Within HSE, CrNNb (P4/nmm) (remark: doubtful: it includes the strain energy of another functional's geometry) is found to have a ΔEf of -0.6 eV per atom.
ZrTiSe2H2Br2 (R3m) (1 + 1 superlattice) was studied in PET-OMAD-S+D3(BJ) (machine-learned potential), where its ΔEf equals -1.2 eV per atom.
Within r²SCAN, La2Co2NiPt (Pmna) (2 + 2 superlattice) is found to have an average DOS within approximately ±0.4 eV of the Fermi level of 0.802 states/eV per atom, a spin polarisation in the vicinity of the Fermi level of -24.02 % and a max. atomic spin moment ms of 1.424 μ_B.
SnTe2 (P63mc) was studied in GGA-PBEsol, where its unit cell dimension a equals 4.181 Å, its cell parameter along the c axis equals 11.91 Å, its crystallographic density Dx equals 6.884 g/cm³, its mean nearest-neighbour (NN) spacing equals 2.990 Å and its mean bond length at the Sn site for 6-fold coordination equals 2.997 Å.
Within optB88-vdW, 1T-PtSe2 (P-3m1) is found to have a V/N of 22 Å³/atom. In the lab, it shows a volume of 20.18 Å³/atom (diffraction).
Within PET-OMat-S (machine-learned potential), HfMn2Nb (P4/mmm) is found to have a single-crystal elastic constant C44 of 46.07 GPa, an ω_max(Γ) of the simulation cell of 256.0 cm-1, a VRH Poisson's ratio of 0.329, a longitudinal sound speed in the polycrystalline material of 4.960 km/s, a transverse wave speed cT in a polycrystalline solid of 2.507 km/s and a Debye temperature from elastic wave velocities of 338.7 K.
Within r²SCAN, Cl6CuInK2 (Fm-3m) is found to have a V/N of 25 Å³/atom.
AuB4Mg (P6/mmm) (2/2 superlattice) was studied in WC, where its V/N equals 10 Å³/atom.
Within r²SCAN, Nb4SSeTe4 (Cm) (1/1 superlattice) is found to have a crystallographic density Dx of 7.125 g/cm³, a mean nearest-neighbour (NN) spacing of 2.661 Å, a unit cell dimension a of 15.05 Å, a b of 3.497 Å, a cell parameter along the c axis of 10.36 Å and a lattice angle β of the conventional cell of 121.9 degrees.
Within HSE, Ir3PtNi2 (P3m1) (remark: doubtful: the cells may be in different spin or electronic states, so their differences needn't come from the stated change) is found to have a spin polarisation in the vicinity of the Fermi level of 2.93 % and a max. atomic spin moment ms of 1.327 μ_B.
ordered Ba0.5Sr0.5At2 (P-3m1) (1/1 superlattice) was studied in DD-r2SCANH, where its calculated band gap equals 4.8 eV.
Within GGA-PBEsol, RhPt2AlGa (Cmmm) (1 + 1 superlattice) is found to have a ΔEf of -0.7 eV per atom.
B2MoRe (I-4m2) (1/1 superlattice) was studied in GGA-PBEsol, where its ΔEf equals -0.3 eV per atom.
Within PET-MAD-S 1.6 (machine-learned potential), PbSnTe2 (P-6m2) (2/2 superlattice) is found to have a V/N of 34 Å³/atom.
Within HSE, Ag2GeSiY2 (P-6m2) (1/1 superlattice) is found to have a calculated band gap of 0.0 eV.
AlMoNbW (P4/mmm) (2/2 superlattice) was studied in r²SCAN (remark: doubtful: the k-mesh, or the interpolation on it, may be too coarse), where its mean nearest-neighbour (NN) spacing equals 2.758 Å, its unit cell dimension a equals 4.303 Å, its cell parameter along the c axis equals 13.84 Å, its mean bond length at the W site for 14-fold coordination equals 2.946 Å and its mean bond length at the Mo site for 14-fold coordination equals 2.936 Å.
InSeSmTe (R3m) (1/1 superlattice) was studied in GGA-PBEsol, where its crystallographic density Dx equals 6.534 g/cm³, its mean nearest-neighbour (NN) spacing equals 3.047 Å, its unit cell dimension a equals 4.315 Å, its cell parameter along the c axis equals 22.30 Å, its mean bond length at the Te site for 6-fold coordination equals 3.173 Å and its mean bond length at the Se site for 6-fold coordination equals 3.052 Å.
AgInS2 (R-3m) was studied in HSE (remark: doubtful), where its calculated band gap equals 1.0 eV. As measured, AgInS2 (tetragonal chalcopyrite-type) has a band gap of 1.87 eV.
Within GGA-PBEsol, ordered ZnSe0.25Te0.75 (R3m) is found to have a V/N of 27 Å³/atom.
A sheet of Mn2SSe2 (two layers, turned 180°, Se over Se) was studied in r²SCAN, where its average DOS within approximately ±0.2 eV of the Fermi level equals 0.268 states/eV per atom, its spin polarisation in the vicinity of the Fermi level equals 99.98 % and its max. atomic spin moment ms equals 4.017 μ_B.
Au2BaSi2Sr (P-6m2) (3/3 superlattice) was studied in MS-PBEl, where its average DOS within approximately ±0.4 eV of the Fermi level equals 0.552 states/eV per atom.
A 2D form of ClErH was studied in MACE-MPA-0 (machine-learned potential) (remark: doubtful: it includes the strain energy of another functional's geometry), where its ΔEf equals -1.4 eV per atom.
GaNiPt2 (I4/mmm) was studied in SevenNet-l3i5 (machine-learned potential), where its VRH shear modulus G equals 50.88 GPa, its VRH Young's modulus equals 140.5 GPa, its single-crystal elastic constant C11 equals 245.2 GPa, its single-crystal elastic constant C12 equals 170.0 GPa, its single-crystal elastic constant C13 equals 174.7 GPa and its single-crystal elastic constant C33 equals 242.0 GPa.
Within DFT-LDA, Ba2Co3Pb4Rh3 (P6/mmm) (2/2 superlattice) is found to have a net magnetization of 0.1 Bohr magnetons per atom.